Computed values

m-S₃Ta; r2SCAN+rVV10; cell volume per atom: 19 Å³ per atom; vs expt.: volume 18.55 Å³/atom (293 K, diffraction)
Ta4AlC3 in P63/mmc; r2SCAN, from the Fermi surface; average plasma frequency: 3.56 eV
D022 VNi3 in I4/mmm, (111) surface, no spin; r²SCAN; work function Φ: 4.6 eV
CdAlSbS in R3m; r²SCAN; cell volume per atom: 27 Å³ per atom
La₄O in Pm3̄m, no. 221; r2SCAN+rVV10, with independent particles; extinction coefficient k of the film at 193 nm: 1.27; film RI at 193 nm: 0.80; thickness for OD 3 at 193 nm: 90 nm
As₄BeGe₂Zn in I4̄2m, no. 121; r2SCAN+rVV10; phonon mean free path at 50% cumulative lattice thermal conductivity at room temperature (BTE, r2SCAN): 262.4 nm; 4ph scattering rate Γ_4ph normalised by the total rate for heat-carrying modes at room temperature (BTE with r2SCAN force constants): 7.8 %; increase in lattice thermal conductivity on isotopic purification at room temperature (dispersion-corrected r2SCAN): 5.4 %
K₂NaO₃Tl in P2₁/c, no. 14; r²SCAN; shear modulus μ: 18 GPa; elastic modulus (E): 47 GPa
Mn6Ga2C in Fm-3m; r²SCAN; ΔEf: -0.2 eV atom⁻¹
TmNiSi2 in Cmcm; r²SCAN; cell volume per atom: 16 Å³ per atom
Mo₃Nb₄Ti in Pmmm, no. 47; phonons alone in PBEsol, at 300 K; electronic mean free path ℓ at room temperature: 5.2 nm
MgTe₅Zn₄ in I4̄, no. 82, temperature: 300; Boltzmann equation in r2SCAN; average lattice thermal conductivity at room temperature from the Boltzmann transport equation with r2SCAN: 13.82 W/m·K; smallest eigenvalue of the κL tensor at room temperature (r2SCAN-BTE): 13.41 W/m·K; max-to-min anisotropy ratio of the phonon thermal conductivity at room temperature from r²SCAN BTE calculations: 1.05; mean fractional phonon linewidth at room temperature from r²SCAN Boltzmann transport calculations: 1.01 %; Wigner coherence term as a fraction of the total lattice thermal conductivity at room temperature (r2SCAN, Boltzmann transport): 0.86 %
CdSSeZn in R3m, no. 160; HSE06; theoretical band gap Eg: 1.6 eV; vs expt.: Cd0.5Zn0.5S0.5Se0.5 (wurtzite, P63mc): band gap 2.43 eV (film, 300 K, optical transmission)